First-principles data

r2SCAN meta-GGA predicts that C2 Ga1 V3 (P6_3/mmc, no. 194) has a basal-plane ρe-ph at room temperature of 21.52 micro-ohm cm, a phonon-limited electrical resistivity ρc at room temperature of 84.41 micro-ohm cm, a λep of 0.356 and a mean free path of electrons at room temperature of 5.182 nm.

r2SCAN+rVV10 predicts that scandium sesquisulfide (P-3m1, no. 164) has an average volume per atom of 21.6 Å³ per atom.

DFT (PBEsol) gives Pd1 Si1 Y2 (Amm2, no. 38) a bulk modulus B0 of 88 GPa.

As measured, GaNbO4 (C2) has a volume of 12.59 Å³/atom (diffraction). HSE06 hybrid DFT gives gallium niobate (I-4, no. 82) an average volume per atom of 24.8 Å³ per atom.

HSE06 hybrid DFT predicts that SrNi3Si2 (P6/mmm) has a N(E) within ~0.2 eV of EF of 0.576 states/eV per atom.

DFT (PBEsol) gives Cs1 I2 O6 Rb1 (Pm, no. 6) a low-frequency dielectric constant of 8.3.

PBEsol+D3(BJ)-ATM gives Al1 As1 H1 Na1 (P6_3mc, no. 186) (pressure: 6 GPa) a lowest q = 0 optical phonon frequency ν_opt (minus sign if imaginary) of 85.41 cm^-1, an ε∞ (isotropic average) of 7.101, a n∞ (orientational average) of 2.665 and a birefringence (ne − no) of -0.407.

EAM (force field) predicts that L21 Co2FeAl (-3% biaxial strain parallel to (001), zero out-of-plane strain) (remark: without LO-TO splitting) has a top zone-centre optical mode of 372 cm^-1.

DFT (PBEsol) gives MnSn4 (Im-3m) a mass density of 7.175 g/cm³, a mean NN distance of 2.710 Å, a cell length a of 6.259 Å and an average distance from the Sn site to its 2 nearest neighbors of 2.710 Å.

HSE06 hybrid DFT gives Br6 Cu2 W1 (R-3, no. 148) (remark: doubtful) a calculated bandgap energy of 0.70 eV.

r2SCAN meta-GGA predicts that Ga1 Pd1 Y2 (Amm2, no. 38) has a formation energy from the elements of -0.82 eV/atom.

r2SCAN meta-GGA gives MgTiF6 (R-3) a mass density of 2.924 g/cm³, a mean NN distance of 1.883 Å and an average distance from the Mg site to its 6 nearest neighbors of 1.979 Å.

r2SCAN meta-GGA gives Al1 Ga1 N2 (P-4m2, no. 115) ((001) plane strained biaxially by -0.8%) a calculated bandgap energy of 3.27 eV.

r2SCAN+SOC gives Mg2 S1 Te1 (R3m, no. 160) ([1-100], [0001] shear strain component = +1.5%) a calculated bandgap energy of 1.81 eV.

SevenNet-0 (machine-learned potential) gives Bi1 Ga1 Mg2 O6 (R3, no. 146) an average volume per atom of 11.5 Å³ per atom.

DFT (PBEsol) predicts that In1 Li5 O4 (C2/m, no. 12) (remark: without LO-TO splitting) has a top zone-centre optical mode of 631 cm^-1.